DFT-PBE gives the (100) Zn3O2S surface (Imm2) (3.5 Å thick) an ionization potential (IP) of 6.21 eV. r²SCAN+rVV10 gives a free-standing 2D crystal of Mo4SSe7 (Cm) (2-layer) (remark: doubtful) an ionization potential (IP) of 5.18 eV. DFT-PBEsol predicts that the (100) surface of HfZrO4 (I-4m2) (8.0 Å film) has an ionization potential (IP) of 6.77 eV. DFT (LDA) predicts that the (110) surface of ZnTe (F-43m) (6.6 Å film) has an ionization potential (IP) of 5.31 eV. Experimentally, the (110) surface of ZnTe (F-43m) has an ionisation energy of 5.76 eV ((110) face). DFT-HSE06 predicts that the (11-20) GaAlN2 surface (R3m) (9.4 Å thick) has an ionization potential (IP) of 6.32 eV. DFT-PBEsol gives the (010) CdHgZn2S4 surface (Cm) (9.9 Å thick) an ionization potential (IP) of 5.88 eV. DFT-PBEsol predicts that the (010) surface of alpha-PbF2 (Pnma) (7.8 Å film) has an ionization potential (IP) of 6.53 eV. PBE0@PBE gives the (010) Cd2ZnSTe2 surface (Cm) (4.4 Å thick) an ionization potential (IP) of 6.55 eV.